LaCoSb$_{2}$ (lanthanum cobalt antimonide) in P4/nmm, (100) surface plane, film 10.9 angstroms in thickness
functional: PET-OMat-S (machine-learned potential)
E$_{surf}$: 0.75 J m⁻²

Cu-In compound Cu$_{3}$In in P6$_{3}$/mmc
functional: PET-OMat-S (machine-learned potential)
average volume per atom: 14.2 Å³ per atom

SnSSe in P2/m, sheet, 2 layers
functional: HSEsol
calculated band gap: 1.64 eV
measured: SnSSe (alloy, P-3m1): band gap 1.59 eV (nanostructure, diffuse reflectance)

ScAlGe (scandium aluminum germanide) in C2/m, (100) surface plane, film 12.3 angstroms in thickness
functional: PBEsol
density of states within about 0.2 eV of the Fermi energy: 0.591 states/eV per atom

Cu$_{2}$CdGeSe$_{4}$ (copper cadmium germanium selenide) in Pmn2$_{1}$, (010) surface plane, film 13.7 angstroms in thickness
functional: HISS
ionisation energy: 5.86 eV

Ni5Pt3Si4 in I-42m
functional: r2SCAN
average volume per atom: 13.4 Å³ per atom

Mg$_{2}$IrSi$_{2}$ (magnesium iridium silicide) in P4/mbm
functional: OFR2
density of states within about 0.4 eV of the Fermi energy: 0.178 states/eV per atom

Ag$_{2}$AlF$_{5}$ (silver aluminum fluoride), (010)-oriented film, thickness ≈ 14 Å, indices referred to the ordered cell, Cl substituted for the outermost F
functional: HSEsol
ionisation energy: 8.31 eV

Mg$_{5}$Zn$_{3}$O$_{8}$ (magnesium zinc oxide) in Pm, neutral O vacancy defect (v$_{O}$) (site 4 of 8), 32-site supercell, all Δμ = 0 relative to the elemental phases
functional: r2SCAN
E$_{f}$: 6.13 eV

Zr$_{2}$SSe$_{2}$Te in Cm, atomically thin sheet, 2-layer-thick film
functional: TM
density of states within about 0.2 eV of the Fermi energy: 0.093 states/eV per atom

SrAgSbSe$_{3}$ in P2$_{1}$/m
functional: r2SCAN
enthalpy of formation: -0.90 eV/atom

SrRhF$_{6}$ (strontium rhodium fluoride) in R$\bar{3}$m, neutral H interstitial (H$_{i}$), periodic cell with 24 atoms
functional: r2SCAN
remark: doubtful: the cells may differ in a second way, such as a distortion that only some of them made, so their differences needn't come from the stated change
density of states within about 0.4 eV of the Fermi energy: 0.322 states/eV per atom
degree of spin polarisation around E$_{F}$: -57.83 %

CdO (cadmium(II) oxide) in I4/m
functional: PBEsol
average volume per atom: 19.1 Å³ per atom
measured: CdO (Fm-3m): volume 12.94 Å³/atom (diffraction)

In2Ti2O7 in C2/m, H substituting for O (2-fold site), 1 in 21
functional: PBEsol+DMFT
max. long-lived d moment (PM state): 0.040 Bohr magnetons
largest instantaneous d-shell moment m$_{inst}$: 1.141 Bohr magnetons

Pd-Ag-Cu compound Pd$_{2}$AgCu$_{5}$ in I4/mmm, neutral Ag vacancy defect (v$_{Ag}$), 32-site supercell, all Δμ = 0 relative to the elemental phases
functional: OFR2
remark: doubtful: it includes the strain energy of another functional's geometry
E$_{f}$: 1.15 eV

2H-YCuO$_{2}$, Si at the Cu position (Si$_{Cu}$), 12.5% Si doping
functional: EV93
M$_{tot}$ per cell: 0.999 Bohr magnetons
largest local spin magnetic moment μ$_{spin}$: 0.104 Bohr magnetons

Mg-Zr-Ni compound MgZrNi$_{2}$, (010)-oriented film, thickness ≈ 10 Å, indices referred to the ordered cell, In substituted for the outermost Mg
functional: HSE06
WF: 4.05 eV

Mo-Al compound MoAl$_{5}$ in R$\bar{3}$c
functional: r2SCAN+rVV10
density of states within about 0.4 eV of the Fermi energy: 0.242 states/eV per atom

BaYAg2 in P4/mmm, (110) surface, 10.6 Å film
functional: PET-OMAD-S (machine-learned potential)
E$_{surf}$: 0.56 J m⁻²

Co2NiGa3 in P-3m1, (10-10) surface, 10.5 Å film
functional: r2SCAN
density of states within about 0.2 eV of the Fermi energy: 0.460 states/eV per atom
degree of spin polarisation around E$_{F}$: -1.53 %
largest local spin magnetic moment μ$_{spin}$: 1.438 Bohr magnetons

Ag-Cu-Sn compound AgCu$_{2}$Sn$_{4}$, (10$\bar{1}$1)-oriented film, thickness ≈ 7 Å, indices referred to the ordered cell, In substituted for the outermost Sn
functional: HSE06
remark: doubtful
density of states within about 0.2 eV of the Fermi energy: 0.453 states/eV per atom

Y-Co-Zn compound Y$_{2}$CoZn in Fm$\bar{3}$m, (110) surface plane, film 9.6 angstroms in thickness
functional: HSE06
calculated band gap: 0.00 eV

MgZn$_{3}$S$_{4}$ (magnesium zinc sulfide) in Cm, Ga at the Zn position (Ga$_{Zn}$) (site 1 of 3), substitution level 1/12
functional: r2SCAN
substitution energy: 1.80 eV

Cr15Sb in Immm, close pair
functional: r2SCAN
density of states within about 0.4 eV of the Fermi energy: 0.764 states/eV per atom
pair association energy (negative favors association): 0.828 eV